Simulation summary

- PdHg2Zn (Pmm2, No. 25), +3% biaxial strain in (001), no Poisson relaxation: DFT (PBE) density of states within about 0.2 eV of the Fermi level 0.363 states/eV per atom
- Ti (Fm-3m): DFT (PBEsol) bulk modulus 114 GPa; vs experiment: Ti (P63/mmc): bulk modulus = 107.7 GPa (293 K)
- Hf4CN2 (I-4m2), -0.75% uniaxial strain along [110]: r2SCAN meta-GGA density of states within about 0.2 eV of the Fermi level 0.536 states/eV per atom, energy relative to the unstrained cell 0.600 meV/atom, uniaxial stress, positive in tension -1.909 GPa
- LiCu3Al4O8 (C2, No. 5), (010) biaxial strain, ε = -1%: DFT (PBEsol) volume 11.2 Å³ per atom
- NaAuTe (P4/nmm, No. 129): PET-OMAD-S (machine-learned potential) lowest optical phonon at the zone centre (negative if imaginary) -28.65 cm⁻¹
- rock-salt lead monotelluride (Fm-3m, No. 225): DFT (PBE) Poisson's ratio (Hill average) 0.245, longitudinal speed of sound in a polycrystal 3.028 km/s, transverse speed of sound in a polycrystal 1.760 km/s, elastic Debye temperature 177.3 K; vs experiment: Poisson's ratio = 0.28 (300 K, ultrasonic pulse-echo), longitudinal speed of sound = 2900 m/s (NaCl type), transverse speed of sound = 1610 m/s (rock-salt, ultrasonic), Debye temperature = 168 K (rocksalt, single crystal, calorimetric, thermal relaxation calorimetry)
- Nb2TiVO8 (Cm, No. 8), [001] axis strained uniaxially by +1.5%: r2SCAN meta-GGA magnetic moment 0.19 μB per atom
- YRh2Si2 (I4/mmm), at 4 GPa: revTPSS volume 15.7 Å³ per atom
- NaZnHBr2 (Pmmm, No. 47), P = 5 GPa: MACE-MPA-0 (machine-learned potential) volume 18.1 Å³ per atom
- KBaFe4As4 (C2/m, No. 12), (100) biaxial strain, ε = +0.75%: DFT (PBEsol) lattice constant a 13.48 Å, lattice constant b 3.851 Å, lattice constant c 7.656 Å, density 6.089 g/cm³, mean distance to the nearest neighbour 2.509 Å, shortest distance from As to its first shell of neighbours 2.295 Å
- Zr3Si2 (P4/mbm, No. 127): DFT-LDA volume 17.9 Å³ per atom
- NbVN2 (P-62m): PET-OMAD-S (machine-learned potential) bulk modulus 305 GPa